First-principles data

Measurements on NiTiO3 (hexagonal, R-3) find a density of 5 g/cm³ (298 K). Measurements on NiTiO3 (R3c) find a = 5.021, c = 13.84 Å (film, high-resolution X-ray diffraction). We ran r²SCAN on LiNbO3-type NiTiO$_{3}$ and found that its lattice constant a is 5.004 Å, its lattice constant c is 13.84 Å, its density is 5.130 g/cm³ and its mean distance to the nearest neighbour is 1.896 Å.
When Ti$_{2}$CN (#123) (ε$_{biax}$ = +2% in the (001) plane) is calculated with PBEsol, the lattice constant a is 3.063 Å, the lattice constant c is 4.218 Å, the density is 5.111 g/cm³, the mean distance to the nearest neighbour is 2.109 Å, the shortest distance from N to its first shell of neighbours is 2.109 Å and the longest distance from N to its first shell of neighbours is 2.166 Å.
We ran PBE on Ta$_{5}$Cr$_{3}$Al$_{2}$C$_{6}$ (#156) and found that its lattice constant a is 3.083 Å, its lattice constant c is 23.29 Å, its density is 10.28 g/cm³, its mean distance to the nearest neighbour is 2.225 Å, its shortest distance from Cr to its first shell of neighbours is 2.089 Å and its longest distance from Cr to its first shell of neighbours is 2.132 Å.
We ran r²SCAN on Bi$_{2}$RuFeO$_{6}$ (#12) (under 3 GPa pressure) and found that its lattice constant a is 5.852 Å, its lattice constant b is 5.406 Å, its lattice constant c is 7.857 Å, its density is 8.965 g/cm³, its mean distance to the nearest neighbour is 2.021 Å and its shortest distance from Fe to its first shell of neighbours is 1.960 Å.
When Zn5SSe4 (I-4m2) is calculated with PBEsol, the lattice constant a is 3.951 Å, the lattice constant c is 27.87 Å, the density is 5.153 g/cm³ and the mean distance to the nearest neighbour is 2.409 Å.
In the lab, Nd2O3 (P-3m1) shows a = 3.831, c = 5.991 Å (hexagonal La2O3 type, 299 K) and a density of 7.24 g/cm³ (293 K). We ran PBEsol on A-type Nd$_{2}$O$_{3}$ and found that its lattice constant a is 3.753 Å, its lattice constant c is 5.917 Å, its density is 7.742 g/cm³, its mean distance to the nearest neighbour is 2.330 Å, its shortest distance from O to its first shell of neighbours is 2.262 Å and its longest distance from O to its first shell of neighbours is 2.604 Å.
When orthorhombic B4 Cr1 Tm1 (Pbam) is calculated with PBE, the lattice constant a is 5.896 Å, the lattice constant b is 11.39 Å and the lattice constant c is 3.406 Å.
We ran PBEsol on TiGe$_{2}$O$_{6}$ (#21) and found that its lattice constant a is 5.412 Å, its lattice constant b is 9.735 Å, its lattice constant c is 6.045 Å, its density is 3.015 g/cm³, its mean distance to the nearest neighbour is 1.747 Å and its shortest distance from Ti to its first shell of neighbours is 1.798 Å.
We ran PBEsol on Cd$_{2}$AsCl (#156) and found that its lattice constant a is 4.433 Å, its lattice constant c is 6.757 Å, its density is 4.840 g/cm³, its mean distance to the nearest neighbour is 2.604 Å, its shortest distance from Cd to its first shell of neighbours is 2.537 Å and its longest distance from Cd to its first shell of neighbours is 2.773 Å.
When Fe-microcline (KFeSi$_{3}$O$_{8}$) is calculated with PBE+U, the lattice constant a is 7.472 Å, the lattice constant b is 7.726 Å and the lattice constant c is 8.229 Å.
When TiV$_{2}$NbO$_{8}$ (#35) is calculated with PBEsol, the lattice constant a is 6.504 Å, the lattice constant b is 6.554 Å, the lattice constant c is 5.848 Å, the density is 4.938 g/cm³, the mean distance to the nearest neighbour is 1.908 Å and the shortest distance from Ti to its first shell of neighbours is 1.923 Å.
When ordered Ge$_{0.25}$Si$_{0.75}$ (#160) (under 3 GPa pressure) is calculated with PBEsol, the lattice constant a is 3.847 Å, the lattice constant c is 18.83 Å, the density is 3.237 g/cm³, the mean distance to the nearest neighbour is 2.342 Å, the shortest distance from Si to its first shell of neighbours is 2.328 Å and the longest distance from Si to its first shell of neighbours is 2.383 Å.